Simulation summary

- LuNbO4 (P-4m2, No. 115): GGA-PBEsol density 8.327 g cm⁻³, mean NN distance 2.060 Å, cell parameter a 3.530 Å, lattice parameter c 5.310 Å, average Lu-site bond length (4 nearest neighbors) 2.127 Å
- Ba4EuAl2Si7 (C2/m, No. 12): PBE+U cell parameter a 8.423 Å, length of lattice vector b 10.24 Å, lattice parameter c 18.14 Å, β (conventional cell) 103.3 deg
- BaSrTi2O6 (P4mm, No. 99): AM05 directionally averaged hole effective mass (harmonic mean) 1.162 mₑ
- Bi (P4/nmm), at 1.5 GPa: GGA-PBE atomic volume 34.0 Å³/atom; vs experiment: Bi (R-3m) at ambient pressure: volume 35.38 Å³/atom (diffraction)
- Ni2Cu3Al3 (C2/m, No. 12), (010) in-plane biaxial strain of -1.5%: GGA-PBEsol DOS within ~0.2 eV of E_F 0.346 states/eV per atom, strain-induced change in total energy 4.517 meV atom⁻¹, direction-averaged in-plane stress σ_ip (positive for tension) -3.889 GPa
- cubic perovskite BaTiO3, (001) in-plane biaxial strain of +2%, no out-of-plane cell relaxation: PET-OMat-S (machine-learned potential) strain-induced change in total energy 11.55 meV atom⁻¹, direction-averaged in-plane stress σ_ip (positive for tension) 6.685 GPa
- ThOs2Si2 (I4/mmm, No. 139), +3% uniaxial deformation along [001], cell otherwise fixed: r²SCAN mean NN distance 2.585 Å, shortest center-to-vertex distance in the Th coordination polyhedron 3.279 Å, largest Th–ligand distance in the first coordination shell 3.675 Å
- WReS4 (P-6m2, No. 187), pressure: 4 GPa: rev-vdW-DF2 cell parameter a 3.122 Å, lattice parameter c 11.80 Å, density 8.305 g cm⁻³, mean NN distance 2.402 Å, shortest center-to-vertex distance in the Re coordination polyhedron 2.401 Å, largest Re–ligand distance in the first coordination shell 2.401 Å
- Na4BiFe3O8 (R-3m, No. 166): PBE+U cell parameter a 6.412 Å, lattice parameter c 16.41 Å
- Pt4Pd2GeSi2 (Immm), +3% uniaxial strain along [010], other dimensions held: r²SCAN DOS within ~0.2 eV of E_F 0.326 states/eV per atom, strain-induced change in total energy 11.60 meV atom⁻¹, stress along the uniaxial loading direction (positive for tension) 7.546 GPa
- Cd4S2SeTe (Pm, No. 6), pressure: 2 GPa: PBE+D3(BJ) atomic volume 27.3 Å³/atom
- SnGeO4 (Cmmm, No. 65): HSE calculated bandgap 2.83 eV
- delta-Ni2Al3: revPBE DOS within ~0.2 eV of E_F 0.276 states/eV per atom
- CaHfAu8Sb4 (C2/m, No. 12): GGA-PBE atomic volume 22.0 Å³/atom
- SnO2 (I4/m, No. 87), +1.6% uniaxial deformation along [001], cell otherwise fixed: GGA-PBE electron band mass 0.29 mₑ; vs experiment: unstrained SnO2 (P42/mnm): electron mass 0.3 m_e (density-of-states)
- anti-NiAs-type NbN, P63/mmc (form 2) before relaxation: GGA-PBEsol (remark: doubtful: it includes the strain energy of another functional's geometry) relative energy E_rel vs. the P63/mmc (form 1) polymorph -180.0 meV atom⁻¹